First-principles data

| formula | space group | case | observed | method | remark | result |
|---|---|---|---|---|---|---|
| rhombohedral NaSe2Tl | R-3m, No. 166 | - | - | PBEsol | - | lowest zone-center optical phonon frequency (negative if imaginary) 53.05 1/cm |
| tetragonal N2Sr2Zn | I4/mmm, No. 139 | under biaxial strain of +1.5% in the (001) plane | - | PBEsol | doubtful | reciprocal of the direction-averaged inverse hole effective mass 0.779 m0 |
| hexagonal N2TaV | P-6m2, No. 187 | - | - | PBEsol | - | unit-cell parameter a 2.840 Å; lattice parameter c 5.495 Å; theoretical density 11.24 g/cm3; average nearest-neighbour interatomic distance 2.114 Å |
| TiSiC2 | R3m | +2% biaxial strain in the (0001) plane | - | r2SCAN | - | average volume per atom 12 Å³/atom |
| wurtzite cadmium selenide | P6_3mc, No. 186 | - | band gap = 1.7 eV (hexagonal) | PBEsol | - | calculated Eg 0.5 eV |
| lonsdaleite silicon | - | under biaxial strain of +1.5% in the (10-10) plane | unstrained Si (crystalline silicon, Fd-3m): smallest direct gap = 3.35 eV (E0' transition) | LDA | - | calculated direct gap Eg,dir 0.869 eV |
| iridium | - | - | Ir (Fm-3m): product of resistivity and mean free path = 3.8 10⁻¹⁶ Ω m² (film, 295 K, by Fuchs' model, Fuchs-Sondheimer fit of resistivity against thickness) | AM05 | - | density of states N(E) averaged over approximately EF ± 0.2 eV 0.890 states/eV per atom; average vF 8.080 10⁵ m/s; direction-averaged Drude plasma frequency 10.70 eV; ρ × λ (directional average) 3.700 10⁻¹⁶ Ω m² |
| cubic carbon | Fd-3m, No. 227 | under biaxial strain of +1% in the (001) plane | unstrained C (Fd-3m): volume = 5.67 Å³/atom (diffraction) | GFN1-xTB (tight binding) | - | average volume per atom 6 Å³/atom |